Calculated properties

| crystal | symmetry | case | functional | remark | result | observed |
|---|---|---|---|---|---|---|
| Ta-V-Ni compound TaVNi₆ | Cmmm | +3% uniaxial strain along [100], other dimensions held | LDA (VWN) | - | density of states within about 0.2 eV of the Fermi energy 0.573 states/eV per atom | - |
| LaInF₆ (lanthanum indium fluoride) | Fm3̄m | +2% biaxial strain in the (001) plane, other dimensions held | PET-MAD-S 1.6 (machine-learned potential) | - | minimum optical phonon frequency ω_min at the Γ point (imaginary modes negative) 40.91 cm^-1 | - |
| Sc-Pd-Ga compound Sc₂PdGa₃ | P3m1 | - | DFT-PBEsol | - | density of states within about 0.2 eV of the Fermi energy 0.643 states/eV per atom; arithmetic mean of the Voigt and Reuss shear moduli 39.62 GPa; E_VRH 103.5 GPa; elastic constant C11 174.2 GPa; elastic constant C12 88.43 GPa; elastic constant C13 74.67 GPa | - |
| Mg₂CdHgTe₄ (magnesium cadmium mercury telluride) | P3m1 | -2% biaxial strain in the (0001) plane | DFT (r2SCAN) | without LO-TO splitting | highest optical phonon frequency at Γ 276 cm^-1 | - |
| RbCrF6 | R-3 | - | r²SCAN+SOC | - | highest spin magnetic moment among all atomic sites 1.018 μB; largest magnitude of the atomic orbital moment μL 0.004 μB | - |
| AsCl₄FFr₂O | I4mm | -2.4% uniaxial strain along [001] | HSEsol | - | V/N 28.1 Å3/atom | - |
| O₄SiZr | I4̄m2 | - | rMS-RPBEl | - | calculated band gap Eg 5.52 eV | O4SiZr (phase not stated): band gap = 6.5 eV (approximate) |
| Al₂BaMoO₉Sr₂ | P3̄m1 | - | r²SCAN+D3(BJ)-ATM | - | heat of formation -3.07 eV per atom | - |
| TiSi3O8 | P-4 | on the lattice of GeSi3O8 | LAK | - | calculated smallest valence-to-conduction band gap at the same k-point 5.388 eV | - |
| AlB2-type ScB2 | P6/mmm | +1.6% biaxial strain in the (0001) plane, other dimensions held | DFT-PBEsol | without LO-TO splitting | highest optical phonon frequency at Γ 723 cm^-1 | - |
| Sc-Cu compound Sc₃Cu₂ | I4/mmm | at 4 GPa | DFT-PBEsol | - | V/N 17.4 Å3/atom | - |
| Fe-Pt-Cu compound FePtCu₂ | P4mm | on the lattice of FeNiCu2 | DFT (LDA) | - | density of states within about 0.2 eV of the Fermi energy 0.666 states/eV per atom; Fermi velocity averaged over the Fermi surface 4.335 10⁵ m/s; spin polarization near the Fermi level -25.42 %; highest spin magnetic moment among all atomic sites 2.279 μB | - |
| zinc-blende AlAs | F4̄3m | -0.75% biaxial strain in the (110) plane | DFT (r2SCAN) | - | V/N 22.6 Å3/atom | unstrained AlAs (F-43m): volume = 22.67 Å³/atom (diffraction) |
| KLi₂As (potassium lithium arsenide) | R3̄m | - | DFT-PBEsol | - | elastic constant C13 0.69 GPa; elastic constant C33 30.60 GPa; elastic constant C44 6.48 GPa; ν_VRH 0.198 | - |
| Cl₂Fr₂K₂O | I4/mmm | - | optPBE-vdW | - | minimum optical phonon frequency ω_min at the Γ point (imaginary modes negative) 28.44 cm^-1 | - |
| Sc-Zr compound ScZr₄ | I4/m | - | DFT (LDA) | - | density of states within about 0.2 eV of the Fermi energy 1.373 states/eV per atom | - |
| Ti2ZrNi | P4/mmm | - | RPA@r²SCAN | - | heat of formation -0.14 eV per atom | - |
| Pd8B3C | P422 | on the lattice of Co8B3C | DFT-PBEsol | - | density of states within about 0.4 eV of the Fermi energy 0.309 states/eV per atom | - |
| ZrAlSe | P4/nmm | - | MACE-MPA-0 (machine-learned potential) | - | heat of formation -0.87 eV per atom | - |
| In-Ga-Bi compound In₃GaBi₄ | I4̄2m | - | DFT-PBEsol | - | V/N 36.3 Å3/atom | - |
| Pt2Ge2TeS | P21 | at 20 GPa | DFT (r2SCAN) | - | calculated band gap Eg 0.69 eV | - |
| anti-K2NiF4-type Bi₂Ca₄O | - | - | hybrid DFT (HSE06) | - | heat of formation -1.62 eV per atom | - |
| Ti3Cu | Pm-3n | - | N12 | - | minimum optical phonon frequency ω_min at the Γ point (imaginary modes negative) 137.0 cm^-1 | - |
| MgY₂O₄ (magnesium yttrium oxide) | Cmce | - | DFT (r2SCAN) | - | heat of formation -3.48 eV per atom | - |